Simulation summary

Calculations on a sheet of α-GeSe (Pnma) (4 layers) with LDA yield an ionization energy of 4.7 eV. When GeSe (orthorhombic layered, Pnma) is measured, the ionisation energy is 5.48 eV (XPS).
With GGA-PBEsol, we obtain for cesium hexachloropalladate (Fm-3m, no. 225) a mean electron effective mass of 0.86 m_e.